DFT results

Sn$_2$CaRb$_2$Se$_4$(0 1 0) [C2/m], film 8.3 angstroms in thickness / BEEF-vdW (remark: doubtful: it includes the strain energy of another functional's geometry) / specific surface energy 0.33 J/m^2
In$_4$Au$_3$AgO$_8$ [R$\bar{3}$m] / DFT (PBEsol) / Voigt–Reuss–Hill shear modulus 35.07 GPa / isotropic Young's modulus in the Voigt–Reuss–Hill (VRH) scheme 96.64 GPa / single-crystal elastic constant C11 172.6 GPa / single-crystal elastic constant C12 78.01 GPa / single-crystal elastic constant C13 106.5 GPa / single-crystal elastic constant C33 334.7 GPa
SrCu2SiS4 [I-42m], (100) surface, 6.1 Å film / HSE06 hybrid DFT / theoretical E$_{gap}$ 2.55 eV [lab value: bulk SrCu2SiS4 (trigonal): band gap = 3.4 eV]
Ta2Fe3Co [P63/mmc] / r2SCAN meta-GGA / cell volume per atom 13.3 Å³ per atom
Au6Ag5Sn [C2/m], (010) surface, 13.1 Å film / r²SCAN+SOC / vacuum work function 4.50 eV
BaNb$_2$O$_6$ (barium metaniobate) [C2/m] / DFT (PBEsol) / lowest zone-centre optic mode frequency (negative when imaginary) 84.36 cm^-1
Rb2SiF6 [Fm-3m], (110) surface, 8.9 Å film / optB88-vdW (remark: doubtful: it includes the strain energy of another functional's geometry) / specific surface energy 0.37 J/m^2
CuGdO$_3$(1 0 0) [Pnma], film 6.2 angstroms in thickness / r2SCAN meta-GGA / ionization potential 5.86 eV
Ni$_3$La$_3$Ge$_2$(0 1 0) [Cmcm], film 10.3 angstroms in thickness / HISS / vacuum work function 2.32 eV
ordered InP$_{0.5}$As$_{0.5}$(1 0 0) [Pca2$_1$], film 10.9 angstroms in thickness / r2SCAN meta-GGA / electron affinity 4.36 eV
Cd$_2$KCsSb$_2$ [P$\bar{3}$m1] / HSE06 hybrid DFT / theoretical smallest valence-to-conduction band gap at the same k-point 0.693 eV
Au$_2$ZrMg$_3$(1 1 0) [Pmc2$_1$], film 8.1 angstroms in thickness / HISS / theoretical E$_{gap}$ 0.00 eV
Cu$_7$Si [Fm$\bar{3}$m], Ga$_\text{Si}$, on 1 of 4 sublattice sites / PET-OMAD-S (machine-learned potential) / substitutional energy 0.05 eV
Cu$_4$Ti$_3$Ge$_2$(10$\bar{1}$0) [P$\bar{6}$2m], film 21.2 angstroms in thickness / HISS / theoretical E$_{gap}$ 0.00 eV
NbPtSi [Pnma], Ta substituting for Nb, 1 in 8 / PET-OMAD-S (machine-learned potential) / substitutional energy 0.27 eV
Al$_4$NP$_2$As [Cm], neutral V$_\text{P}$ (site 2 of 2), relative to the pure elements, supercell of 32 atoms / r2SCAN meta-GGA (remark: doubtful: it includes the strain energy of another functional's geometry) / ΔE$_f$ 3.71 eV
Co$_3$IrRu(0 1 0) [Imm2], film 5.3 angstroms in thickness / vdW-DF-cx / magnetization M 0.74 μ_B/atom
MnHf$_2$B$_2$(1 0 1) [P4/mbm], film 8.7 angstroms in thickness / HSE06 hybrid DFT / magnetization M 0.32 μ_B/atom
HfNi$_2$Ge$_2$(1 0 0) [I4/mmm], film 3.8 angstroms in thickness / DFT (PBEsol) / vacuum work function 4.51 eV
ordered BaSe$_{0.5}$Te$_{0.5}$(11$\bar{2}$0) [R$\bar{3}$m], film 19.0 angstroms in thickness / HSEsol / theoretical E$_{gap}$ 2.15 eV
NaO (sodium peroxide) [C2/m] / AM05 / cell volume per atom 14.1 Å³ per atom [lab value: NaO (P-62m): volume = 12.40 Å³/atom (diffraction)]
In$_6$ZnSiN$_8$ [P$\bar{4}$2m], Sb$_\text{Si}$, on 1 of 4 sublattice sites / HSE06 hybrid DFT (remark: doubtful: it includes the strain energy of another functional's geometry) / substitutional energy 4.29 eV
Fe2CoAl4 [I4/mmm], In substituting for Al, 1 in 16 / DFT (PBEsol) (remark: doubtful: the average over energy may be far from the value at the Fermi level itself, and can even change the other way) / electronic density of states near the Fermi level (within about 0.4 eV) 0.776 states/eV per atom
LaScZn2 [P4/mmm], (110) surface, 7.3 Å film / HSE06 hybrid DFT / electronic density of states near the Fermi level (within about 0.2 eV) 0.670 states/eV per atom
NbLaNaKO$_5$(1 0 0) [P4/nmm], film 11.5 angstroms in thickness / DFT (PBEsol) / specific surface energy 0.81 J/m^2
W$_3$V$_3$Ge$_2$(10$\bar{1}$0) [R32], film 3.9 angstroms in thickness / HSE06 hybrid DFT / electronic density of states near the Fermi level (within about 0.2 eV) 0.577 states/eV per atom
WGeAs(0 1 0) [C2/m], film 4.9 angstroms in thickness / r2SCAN meta-GGA / ⟨d$_{NN}$⟩ 2.516 Å / film thickness (nucleus to nucleus) 3.694 Å / shortest interatomic contact 2.377 Å
PdTiSi [P$\bar{6}$2m] / DFT-LDA / theoretical E$_{gap}$ 0.00 eV
Ni4CuSe8 [F-43m], (001) surface, 14.8 Å film / SevenNet-0 (machine-learned potential) / specific surface energy 0.19 J/m^2
ordered MoS$_{0.5}$Te$_{1.5}$, two-dimensional crystal / DFT-LDA (remark: doubtful) / ionization potential 5.47 eV
Ta4SnC2P, (11-20) film, about 8 Å thick (on the ordered crystal's own axes), with Ge for the outermost Sn / HSE06 hybrid DFT / electronic density of states near the Fermi level (within about 0.2 eV) 0.381 states/eV per atom
A15 AlMo$_3$, Nb$_\text{Al}$, on 1 of 8 sublattice sites / DFT (PBEsol) / substitutional energy 1.59 eV